Calculated properties

- Zn4S3O in #8: PBEsol V/N 17.2 Å³ per atom
- TaSiC2 in #186: MACE-MPA-0 (machine-learned potential) lowest optical-branch frequency at the BZ center (negative for an imaginary mode) 52.50 1/cm
- Hg5ZnSSe5 in #6: PW91 (remark: doubtful: it includes the strain energy of another functional's geometry) ΔEf -0.30 eV atom⁻¹
- ThCoZn4 in Cmcm: PBEsol V/N 16.8 Å³ per atom
- RuIr2Si6 in #139: rSCAN calculated band-gap energy 0.00 eV
- In4GaAl2P7 in #160: LDA electron effective mass 0.07 m₀
- PbSi2C3 in #44, ε_[010] = +0.8%, uniaxial: mBJ harmonic mean of the directional hole effective masses 0.839 m₀
- CoNiPAs in Pmm2, at 4 GPa: PBEsol calculated band-gap energy 0.00 eV
- SnWO5 in #8: WC electron effective mass 1.55 m₀
- Ba4CoMoO8 in #65: PBE+U largest on-site spin moment 2.710 μ_B
- MoSSe, two-dimensional structure, in-plane strain: +2%, biaxial: Stillinger-Weber (force field) (remark: without LO-TO splitting) maximum zone-center phonon frequency (no LO-TO splitting) 489 1/cm
- MoReS3Se in #156: PBE total magnetic moment per atom 0.08 μB/atom
- manganese tetraphosphide in #139, starting from the I4/mmm structure: PBE (remark: not the ground state) V/N 15.3 Å³ per atom [expt.: MnP4 (P-1): volume 14.61 Å³/atom (diffraction)]
- Ba2BiTaO6 in #25, ε_[001] = +2%, uniaxial: PBE (remark: doubtful) harmonic mean of the directional hole effective masses 1.129 m₀
- Rb4GaVF12 in #164: HSE06 calculated band-gap energy 2.79 eV
- Pd2Pt in #63, at a pressure of 8 GPa: PBEsol a 3.860 Å, unit cell dimension b 11.52 Å, c-axis length 3.831 Å, mass density 15.90 g cm⁻³, avg. NN distance rNN 2.706 Å, Pt-site bond length averaged over the 12 nearest neighbours 2.718 Å